Calculated properties

Formula	Symmetry	experimental value	Functional	Mean atomic volume [A^3/atom]
Ba₂AgZn₅	Cmcm, no. 63	-	r2SCAN	24
Sc₅HfPt₆	Immm, no. 71	-	r2SCAN	18
YMn₂Pd₉	P4/mmm, no. 123	-	r2SCAN	16
FeAlF6	P-31c	-	r2SCAN+U	11
C4H10N2S	P21/c	volume 9.21 Å³/atom (100 K, diffraction)	r2SCAN+rVV10	9
Y₂NiPtBi₂	Pm, no. 6	-	r2SCAN	24
C₁₈H₁₄BrNO₂	P1̄, no. 2	-	r2SCAN+rVV10	10
YSnOSe₂	P4/nmm, no. 129	-	r2SCAN+rVV10	22